Simulation summary

compound & space group & case & experiment & method & remark & result \\
\hline
HfTi$_3$O$_5$ & P2$_1$/c & - & - & r2SCAN+U & the magnetic order is undecided & magnetization M 0.00 Bohr magnetons per atom \\
La2Re2O7 & Fd-3m & - & - & hybrid DFT (HSE06) & - & calculated smallest direct band-gap energy E$_g$,dir 2.50 eV \\
BiFeO$_4$ & I4$_1$md & - & - & DFT (r2SCAN) & - & average volume per atom 12.1 Å3/atom \\
WFeSi & Pnma & no spin & - & DFT (r2SCAN) & - & E$_f$ -0.16 eV per atom \\
Mn$_5$Ge$_3$C & P6$_3$/mcm & (11-22) slab & - & DFT (r2SCAN) & - & workfunction 4.35 eV \\
MgGe(OH)6 & P-1 & - & - & HSE06+D3 & - & magnetization M 0.00 Bohr magnetons per atom \\
YMo$_2$N$_5$ & C2/c & - & - & r2SCAN+rVV10 & - & E$_f$ -1.00 eV per atom \\
BaZnO & P3m1 & - & - & DFT (r2SCAN) & - & E$_f$ -1.75 eV per atom \\
VRh & I4$_1$/amd & - & VRh (P4/mmm): volume = 13.58 Å³/atom (diffraction) & DFT (r2SCAN) & - & average volume per atom 13.6 Å3/atom \\
TlAgMoS$_4$ & I-4 & - & - & r2SCAN+rVV10 & - & ρ 5.12 g/cm3; formation energy with respect to competing phases 99 meV per atom; cohesive energy 3.86 eV per atom \\
LaAg$_2$InO$_4$ & P-1 & no spin & - & DFT (r2SCAN) & - & ρ 7.10 g/cm3; cohesive energy 4.68 eV per atom; density of states at the Fermi level 0.062 per eV per atom \\
BaTeO$_2$(SO$_4$) & P2$_1$2$_1$2$_1$ & - & - & DFT (r2SCAN) & - & average volume per atom 18.4 Å3/atom \\
Ta$_3$CoB$_3$ & Cmcm & (011) slab & - & DFT (r2SCAN) & - & workfunction 4.19 eV \\
FeCoB & Fmmm & - & - & DFT (r2SCAN) & - & E$_f$ -0.21 eV per atom \\
La$_2$Pd$_3$Ge & R-3m & - & - & the RPA on formation and cohesion (on r2SCAN's orbitals) & - & formation energy in the random phase approximation -0.76 eV per atom \\
ZrAu$_2$AsP & Pm & - & - & r2SCAN+rVV10 & - & ρ 10.11 g/cm3; formation energy with respect to competing phases 63 meV per atom; cohesive energy 4.62 eV per atom; density of states at the Fermi level 0.28 per eV per atom \\
HfNb$_5$C$_4$ & C2/m & - & - & DFT (r2SCAN) & - & magnetization M 0.00 Bohr magnetons per atom \\
CuZnGaS$_3$ & C222$_1$ & (101) slab & - & DFT (r2SCAN) & - & ionization potential (IP) 5.58 eV \\
Li$_9$Ca$_2$AlNF$_{13}$ & I4mm & - & - & DFT (r2SCAN) & - & shear elastic modulus 56 GPa; elastic modulus (E) 139 GPa \\
AlGeSe & P6$_3$mc & (11-23) slab & - & r2SCAN+rVV10 & may be polar & surface energy σ 0.93 J/m² \\
Y$_2$Sc$_3$Ni$_3$ & Pccn & - & - & DFT (r2SCAN) & the magnetic order is undecided & maximum local moment m$_{max}$ 0.08 Bohr magnetons; spontaneous magnetization 0.04 T; abs(P(E$_F$)) 2 %; magnetic energy difference ΔE = E$_{other}$ − E$_{FM}$ (lowest-energy other order) 2 meV per magnetic atom \\
CaCd$_7$Al$_4$As$_4$S$_8$ & R3m & - & - & r2SCAN+rVV10 & - & bulk elastic modulus 65 GPa \\
CdCN$_2$ & R-3m & (01-12) slab & - & DFT (r2SCAN) & - & surface energy σ 0.41 J/m² \\
NiNb$_8$Si$_2$Te$_8$ & I222 & - & - & r2SCAN+rVV10 & - & average volume per atom 24.4 Å3/atom \\
ZrTi$_3$CrMn$_3$Fe$_4$ & Pm & double counting: fixed, bands: pbesol, kelvin: 600 & - & PBEsol+DMFT at 600 K with a fixed double counting, paramagnetic & - & gap in the paramagnetic DMFT spectral function 0.0 eV; m*/m$_{DFT}$ from DMFT 1.97; electronic specific heat coefficient γ per formula unit from dynamical mean-field theory 90.8 mJ/(mol K²); largest long-lived local moment along one axis in paramagnetic DMFT 1.07 Bohr magnetons; highest DMFT-calculated instantaneous local moment along the quantization axis 2.34 Bohr magnetons \\
Rh4SbTe3 & P63/mmc & - & - & DFT (r2SCAN) & - & average volume per atom 19.8 Å3/atom \\
Li4AsN3 & Ibca & (112) surface & - & DFT (r2SCAN) & - & surface energy σ 1.10 J/m² \\
CaCd2Cl6 & C2/m & - & - & DFT (r2SCAN) & - & ρ 3.26 g/cm3; formation energy with respect to competing phases 14 meV per atom; cohesive energy 3.15 eV per atom \\
FeSc$_2$AlO$_6$ & P-6m2 & - & - & r2SCAN+U, by a search for non-collinear orders & - & net moment μ$_{net}$ with unconstrained spin directions 0.00 μB per formula unit \\
SiN$_2$ & I-4m2 & - & - & DFT (r2SCAN) & - & E$_f$ -0.20 eV per atom \\
Ag2HfIrO5 & Cmc2_1, No. 36 & - & - & DFT (r2SCAN) & the magnetic order is undecided & magnetization M 0.00 Bohr magnetons per atom \\
CuAsF$_6$ & R-3 & (10-17) slab & - & DFT (r2SCAN) & perhaps lowered by a distortion & surface energy σ 0.17 J/m² \\